{"formula": "Hf₃ZrTi₂Au₃Cu₃", "sg": "Cmm2, No. 35", "case": "-1.2% strain applied along the [001] axis", "xc": "DFT-r2SCAN", "calculated bandgap [eV]": 0.0}
{"formula": "Ga4Al3NP6", "sg": "R3m", "xc": "vdW-DF-cx", "calculated bandgap [eV]": 0.5}
{"formula": "ordered Al₁.₅Ga₀.₅SSe₂", "sg": "Cm, No. 8", "xc": "DFT-r2SCAN", "calculated bandgap [eV]": 2.5}
{"formula": "Ag₃TaS₂Te₂", "sg": "C2, No. 5", "case": "in the unit cell of Ag₃BiS₂Te₂", "xc": "DFT-PBEsol", "calculated bandgap [eV]": 0.5}
{"formula": "RbNa2As", "sg": "R-3m", "xc": "CAM-B3LYP", "calculated bandgap [eV]": 2.8}
{"formula": "TiSi₃C₄", "sg": "Pmm2, No. 25", "case": "ε_biax = +1% in the (001) plane", "xc": "r²SCAN+D3(BJ)-ATM", "calculated bandgap [eV]": 1.6}
{"formula": "Mg₃BeN₂O", "sg": "P4/mmm, No. 123", "xc": "DFT-HSE06", "calculated bandgap [eV]": 2.4}
{"formula": "YGaAl₂N₄ (yttrium gallium aluminum nitride)", "sg": "Cm, No. 8", "case": "in the unit cell of ScGaAl₂N₄", "xc": "mBJ", "calculated bandgap [eV]": 3.7}
{"formula": "PbN₃Cl", "sg": "P2₁/m, No. 11", "case": "+1.6% strain applied along the [001] axis", "xc": "DFT-HSE06", "calculated bandgap [eV]": 3.8}
{"formula": "CsKAuSb (cesium potassium gold antimonide)", "sg": "P2₁/m, No. 11", "case": "at 2 GPa", "xc": "RS-DDH", "calculated bandgap [eV]": 1.5}
{"formula": "K₂Pb₂O₃ (potassium lead oxide)", "sg": "I2₁3, No. 199", "xc": "GW (G0W0 from r²SCAN)", "calculated bandgap [eV]": 2.7}
{"formula": "In5P4As", "sg": "R3m", "xc": "DFT-HSE06", "calculated bandgap [eV]": 1.0}
{"formula": "MoV₂TaC₄ (molybdenum vanadium tantalum carbide)", "sg": "R3m, No. 160", "xc": "SOGGA11", "calculated bandgap [eV]": 0.0}
{"formula": "WPtAg intermetallic", "sg": "P4/nmm, No. 129", "case": "+2.4% equibiaxial strain in (001), other strain components zero", "xc": "DFT-PBEsol", "calculated bandgap [eV]": 0.0}
{"formula": "Zn₃AsBr₃", "sg": "Pm, No. 6", "xc": "DFT-PBEsol", "calculated bandgap [eV]": 1.1}
{"formula": "TiO₂ (titanium oxide)", "sg": "I4̄, No. 82", "case": "in the unit cell of GeO₂", "measured": "TiO2 (TiO2(B)): band gap 3.0 eV (n-type)", "xc": "GW (G0W0 from r²SCAN)", "calculated bandgap [eV]": 6.4}
{"formula": "Ti₄PdInC₂ (titanium palladium indium carbide)", "sg": "P6̄m2, No. 187", "case": "in the unit cell of Ti₄CuInC₂", "xc": "HSE03", "calculated bandgap [eV]": 0.0}
{"formula": "ordered AlP₀.₅Sb₀.₅", "sg": "R3m, No. 160", "case": "+2.25% strain applied along the [0001] axis", "xc": "DFT-PBEsol", "calculated bandgap [eV]": 0.2}
{"formula": "zincblende GaN", "sg": "F4̄3m, No. 216", "case": "at 8 GPa", "measured": "GaN (zincblende, F-43m) at ambient pressure: band gap 3.3 eV (0 K, direct)", "xc": "TASK", "calculated bandgap [eV]": 3.0}
{"formula": "TiTa2Nb5", "sg": "I4/mmm", "xc": "DFT-r2SCAN", "calculated bandgap [eV]": 0.0}
{"formula": "BaZnBO₃F", "sg": "P6̄, No. 174", "case": "ε_biax = +2% in the (112̄0) plane", "measured": "unstrained BaZnBO3F (P-6): optical gap 5.56 eV (UV cut-off)", "xc": "RS-DDH", "calculated bandgap [eV]": 6.9}
{"formula": "ScBiO₃ (scandium bismuth oxide)", "sg": "Cc, No. 9", "case": "ε_biax = -1.5% in the (001) plane", "xc": "PBE0", "calculated bandgap [eV]": 4.7}
{"formula": "V₃Mo intermetallic", "sg": "Cmcm, No. 63", "xc": "DFT-PBEsol", "calculated bandgap [eV]": 0.0}
{"formula": "WTaN₂ (tungsten tantalum nitride)", "sg": "P3m1, No. 156", "case": "in the unit cell of WMoN₂", "xc": "DFT-PBEsol", "calculated bandgap [eV]": 0.0}
{"formula": "Zn4AsPN6", "sg": "Cm", "xc": "DD-r²SCANH", "calculated bandgap [eV]": 4.1}
{"formula": "pyrite-type SiN₂", "case": "ε_biax = +2.4% in the (001) plane", "xc": "DFT (LDA)", "calculated bandgap [eV]": 4.9}
{"formula": "BeHgZnTe₃ (beryllium mercury zinc telluride)", "sg": "Imm2, No. 44", "xc": "PBEsol+SOC", "calculated bandgap [eV]": 0.5}
{"formula": "ScTa₅ intermetallic", "sg": "Cmmm, No. 65", "case": "in the unit cell of ScMo₅", "xc": "DFT-r2SCAN", "calculated bandgap [eV]": 0.0}
{"formula": "Cs2LiTlCl6", "sg": "Fm-3m", "case": "+1% biaxial strain in the (001) plane", "xc": "DFT-PBEsol", "calculated bandgap [eV]": 1.6}
{"formula": "YIn₂S₃ (yttrium indium sulfide)", "sg": "P3̄m1, No. 164", "case": "in the unit cell of YSc₂S₃", "xc": "DFT-HSE06", "calculated bandgap [eV]": 0.0}
{"formula": "Li₃Zn intermetallic", "sg": "P6̄m2, No. 187", "xc": "rSCAN", "calculated bandgap [eV]": 0.0}
{"formula": "LaCuO₃ (lanthanum copper oxide)", "sg": "R3̄c, No. 167", "case": "-2.4% strain applied along the [0001] axis", "xc": "DFT-HSE06", "calculated bandgap [eV]": 0.0}